{"formula": "dehydroxylated pyrophyllite (Al₂Si₄O₁₁)", "sg": "P1̄", "case": "uniaxial strain ∥ [010]: -1.5%", "xc": "rVV10", "lowest optical phonon at the zone centre (negative if imaginary) [cm⁻¹]": 52.85}
{"formula": "aluminum nitride AlN", "sg": "R3m", "case": "pressure: 5 GPa", "xc": "r²SCAN", "change in volume [%]": -2.226}
{"formula": "LaCoSi3", "sg": "Fmm2", "xc": "MACE-MPA-0 (machine-learned potential)", "highest zone-centre vibration of the computed cell [cm⁻¹]": 350.6}
{"formula": "beta-InSe", "case": "uniaxial strain ∥ [112̄0]: +1%", "xc": "PET-OMAD-S+D3(BJ) (machine-learned potential)", "lowest optical phonon at the zone centre (negative if imaginary) [cm⁻¹]": 20.34}
{"formula": "CsCl-type KH", "case": "biaxially strained by +2.4% in the (001) plane", "xc": "PBE0", "remark": "without LO-TO splitting", "highest zone-center phonon [cm⁻¹]": 352}
{"formula": "intermetallic ZrNbAl₄", "sg": "F4̄3m", "xc": "optB86b-vdW", "bulk modulus [GPa]": 130}
{"formula": "intermetallic BaIn₂", "sg": "Imma", "xc": "GGA-PBEsol", "volume [Å³ per atom]": 31}
{"formula": "intermetallic MoPt₂Au", "sg": "P4/mmm", "case": "at the lattice parameters of MoPt₂Cu", "xc": "HSE", "lowest optical phonon at the zone centre (negative if imaginary) [cm⁻¹]": 102.9}
{"formula": "intermetallic BaPt₂Zn₂", "sg": "I4/mmm", "case": "pressure: 3 GPa", "xc": "SG4", "density of states within about 0.2 eV of the Fermi level [states/eV per atom]": 0.385}
{"formula": "yttrium scandium tungsten oxide YSc₅WO₁₂", "sg": "P1", "case": "biaxially strained by -1% in the (001) plane", "xc": "HSE", "theoretical band gap [eV]": 4.7}
{"formula": "rock-salt CdS", "sg": "Fm-3m", "case": "+2% biaxial strain in the (001) plane", "xc": "GGA-PBEsol", "volume [Å³ per atom]": 20, "observed": "unstrained CdS (F-43m): volume = 24.81 Å³/atom (diffraction)"}
{"formula": "intermetallic Ni₂AgGa", "sg": "I4/mmm", "xc": "GGA-PBEsol", "remark": "without LO-TO splitting", "highest zone-center phonon [cm⁻¹]": 254}
{"formula": "intermetallic ScRhPt₂", "sg": "P4/mmm", "xc": "GGA-PBEsol", "formation energy [eV per atom]": -0.9}
{"formula": "intermetallic TaCuAl", "sg": "P6̄2m", "xc": "r²SCAN", "density [g/cm³]": 10.19, "mean distance to the nearest neighbour [Å]": 2.587, "lattice constant a [Å]": 7.099, "lattice constant c [Å]": 3.041, "mean distance from the Cu site to its 11 nearest neighbours [Å]": 2.701}
{"formula": "ordered Al₀.₅Ga₀.₅P", "sg": "Pmn2₁", "xc": "GGA-PBEsol", "mean electronic relative permittivity": 9.050, "long-wavelength refractive index (mean over directions)": 3.008}
{"formula": "intermetallic TaNi₅", "sg": "Cmmm", "case": "at the lattice parameters of VNi₅", "xc": "r²SCAN", "remark": "without LO-TO splitting", "highest zone-center phonon [cm⁻¹]": 318}